With DFT-HSE06, we obtain for RbNaCdO2 (Pnma) a volume of 17.2 Å³ per atom.
Calculations on orthorhombic BaMnOS (Cmcm) with r2SCAN+rVV10 yield a mass per unit volume of 5.03 g/cm³ and a cohesive energy of the solid of 5.12 eV atom⁻¹.
Calculations on Na2ScInBr6 (C2/m) with r2SCAN+rVV10 yield an E_form of -1.61 eV atom⁻¹.
Calculations on orthorhombic CrFe₂GaGe₂ (Cmmm) with DFT-r2SCAN yield a magnetic moment per atom of 1.03 μ_B/atom.
Calculations on rhombohedral FeCrO₂ (R3̄m) with r2SCAN+U yield a magnetic moment per atom of 1.55 μ_B/atom.
Calculations on tetragonal MnRhIr (P4/mmm) with DFT-r2SCAN yield a mass per unit volume of 14.20 g/cm³, an energy above the lowest-energy combination of other phases of 18 meV atom⁻¹, a cohesive energy of the solid of 5.57 eV atom⁻¹ and a density of states at the Fermi level of 0.78 per eV per atom.
With PBEsol against the same mixture, we obtain for monoclinic Li₄ZnF₆ (C2) (compare: mixture) a ΔE vs. competing-phase mixture (PBEsol) of 18 meV atom⁻¹.
With DFT-HSE06, we obtain for NaTcO(PO4) (C2/c) a magnetic moment per atom of 0.00 μ_B/atom.
Calculations on monoclinic Li₂SiO₃ (C2/c) with DFT-PBE yield a volume of 7.5 Å³ per atom. In the lab, Li2SiO3 (Cmc21) shows a volume of 9.83 Å³/atom (298 K, diffraction).
With r2SCAN+U, we obtain for LiVTcO5 (P-1) a magnetic moment per atom of 0.00 μ_B/atom.
With DFT-r2SCAN, we obtain for orthorhombic RbCdZrF₇ (Cmcm) a magnetic moment per atom of 0.00 μ_B/atom.
Calculations on tetragonal KFeI₄ (P4/nbm) with r2SCAN+rVV10 yield a volume of 41.5 Å³ per atom.
With DFT-r2SCAN, we obtain for VCrAs2 (P4/mmm) a largest site-resolved magnetic moment of 3.13 μ_B, a net magnetization of 0.85 T, an absolute DOS spin polarization at EF of 72 % and a magnetic energy difference ΔE = E_other − EFM (lowest-energy other order) of 81 meV per magnetic atom.
Calculations on tetragonal FeTlAs (P4/nmm) with r2SCAN+rVV10 yield a volume of 21.9 Å³ per atom.
With r2SCAN+U, we obtain for Cr5O12 (Pbcn) an E_form of -1.82 eV atom⁻¹. As measured, it has a formation enthalpy of -2935.1 kJ/mol (298 K).
With DFT-r2SCAN, we obtain for tetragonal Ba₂TiReO₆ (P4/mmm) a calculated minimum direct band gap of 1.23 eV.